DFT results

Q: What does PET-OMat-S (machine-learned potential) give for zinc-blende mercury(II) selenide?
A: The Hill shear modulus is 14.75 GPa, the E<sub>Hill</sub> is 39.34 GPa, the C<sub>11</sub> is 50.12 GPa, the C<sub>12</sub> is 34.05 GPa, the C<sub>44</sub> is 22.14 GPa and the ν<sub>H</sub> is 0.334.
In experiments on it, the shear modulus is 14.8 GPa (isotropic average of measured elastic constants), the C11 is 69 GPa (0 K, 10 MHz ultrasonic pulse-echo), the C12 is 46.4 GPa (ultrasonic), the C44 is 22 GPa (single crystal, 298 K) and the Poisson's ratio is 0.361 (isotropic average of measured elastic constants).

Task: estimate the PET-OMat-S (machine-learned potential) result for Cd1 Hg1 S1 Te1 in Cm.
Answer: Hill shear modulus 10.40 GPa, E<sub>Hill</sub> 28.58 GPa, ν<sub>H</sub> 0.374, longitudinal wave speed c<sub>L</sub> in a polycrystal 2.884 km/s, v<sub>t</sub> (polycrystal) 1.294 km/s and Debye temperature (elastic) 137.5 K

Task: estimate the PET-OMAD-S (machine-learned potential) result for Ge1 Pt2 Si1 in Pmma.
Answer: Hill shear modulus 56.34 GPa and E<sub>Hill</sub> 152.9 GPa

Q: What does PET-MAD-S 1.6 (machine-learned potential) give for tantalum vanadium silicide (Ta<sub>2</sub>VSi<sub>6</sub>) in C222?
A: The Hill shear modulus is 138.6 GPa and the E<sub>Hill</sub> is 326.7 GPa.

Q: What does DFT (PBEsol) give for Hg4SeTe3 in Pmm2 (remark: doubtful)?
A: The Hill shear modulus is 12.99 GPa, the E<sub>Hill</sub> is 35.46 GPa, the ν<sub>H</sub> is 0.365, the longitudinal wave speed c<sub>L</sub> in a polycrystal is 2.780 km/s, the v<sub>t</sub> (polycrystal) is 1.281 km/s and the Debye temperature (elastic) is 133.8 K.

Q: What does PET-OMat-S (machine-learned potential) give for bcc molybdenum?
A: The Hill shear modulus is 110.2 GPa, the E<sub>Hill</sub> is 287.7 GPa, the C<sub>11</sub> is 434.9 GPa, the C<sub>12</sub> is 152.1 GPa and the C<sub>44</sub> is 93.22 GPa.
In the lab, it shows a shear modulus of 125.6 GPa (bcc, polycrystal, 298 K), a Young's modulus of 320 GPa (bcc, 293 K), a C11 of 463.7 GPa (bcc, 298 K), a C12 of 179 GPa (single crystal) and a C44 of 109.2 GPa (single crystal, 273 K).

Task: estimate the GFN1-xTB (tight binding) result for Al1 As3 Ga5 N1 P2 in Pm.
Answer: Hill shear modulus 33.50 GPa, E<sub>Hill</sub> 85.91 GPa, highest Γ-point phonon frequency of the simulation cell 415.2 cm⁻¹, ν<sub>H</sub> 0.282, theoretical Vickers hardness (H<sub>v</sub>, empirical model) 5.058 GPa and longitudinal wave speed c<sub>L</sub> in a polycrystal 4.992 km/s

Task: estimate the SevenNet-l3i5 (machine-learned potential) result for intermetallic Au<sub>3</sub>CuSn<sub>4</sub> in C2/m.
Answer: Hill shear modulus 15.60 GPa, E<sub>Hill</sub> 43.61 GPa, ν<sub>H</sub> 0.398, longitudinal wave speed c<sub>L</sub> in a polycrystal 2.985 km/s, v<sub>t</sub> (polycrystal) 1.229 km/s and Debye temperature (elastic) 146.3 K

Task: estimate the PET-OMat-S (machine-learned potential) result for As1 Be2 Ca1 P1 in C2/m.
Answer: Hill shear modulus 49.48 GPa, E<sub>Hill</sub> 121.3 GPa, highest Γ-point phonon frequency of the simulation cell 514.5 cm⁻¹, enthalpy of mixing ΔH<sub>mix</sub> from the P-3m1 end members CaBe<sub>2</sub>P<sub>2</sub> and CaBe<sub>2</sub>As<sub>2</sub> 4.160 meV per atom, ν<sub>H</sub> 0.226 and longitudinal wave speed c<sub>L</sub> in a polycrystal 6.597 km/s

Task: estimate the PET-OMat-S (machine-learned potential) result for intermetallic CoCuSn<sub>2</sub> in P-3m1.
Answer: Hill shear modulus 35.19 GPa, E<sub>Hill</sub> 94.06 GPa, C<sub>11</sub> 135.0 GPa, C<sub>12</sub> 89.18 GPa, C<sub>13</sub> 64.55 GPa and C<sub>33</sub> 155.7 GPa

Task: estimate the MACE-MPA-0 (machine-learned potential) result for Cu2CdSnO4 in C2/m.
Answer: Hill shear modulus 30.09 GPa, E<sub>Hill</sub> 81.51 GPa and ν<sub>H</sub> 0.354

Q: What does PET-OMat-S (machine-learned potential) give for Hg5 S1 Te4 in R3m?
A: The Hill shear modulus is 13.54 GPa, the E<sub>Hill</sub> is 35.86 GPa, the C<sub>11</sub> is 55.31 GPa, the C<sub>12</sub> is 23.03 GPa, the C<sub>13</sub> is 21.92 GPa and the C<sub>33</sub> is 61.36 GPa.

Q: What does DFT (PBEsol) give for gallium aluminum antimonide (Ga<sub>5</sub>AlSb<sub>6</sub>) in C222?
A: The Hill shear modulus is 30.78 GPa and the E<sub>Hill</sub> is 77.27 GPa.

Q: What does DFT (PBEsol) give for B1 Ga1 P2 in P3m1?
A: The Hill shear modulus is 81.89 GPa, the E<sub>Hill</sub> is 197.4 GPa, the C<sub>11</sub> is 218.3 GPa, the C<sub>12</sub> is 52.02 GPa and the C<sub>13</sub> is 40.66 GPa.

Task: estimate the PET-OMat-S (machine-learned potential) result for ScZr3N in Cmcm.
Answer: Hill shear modulus 52.34 GPa, E<sub>Hill</sub> 133.4 GPa, ν<sub>H</sub> 0.275, longitudinal wave speed c<sub>L</sub> in a polycrystal 5.429 km/s, v<sub>t</sub> (polycrystal) 3.025 km/s and Debye temperature (elastic) 373.8 K

Task: estimate the PET-MAD-S 1.6 (machine-learned potential) result for hafnium zirconium niobium nitride (HfZr<sub>3</sub>Nb<sub>4</sub>N<sub>8</sub>) in P-6m2.
Answer: Hill shear modulus 176.4 GPa, E<sub>Hill</sub> 426.2 GPa, C<sub>11</sub> 486.5 GPa, C<sub>12</sub> 144.7 GPa, C<sub>13</sub> 93.59 GPa and C<sub>33</sub> 550.7 GPa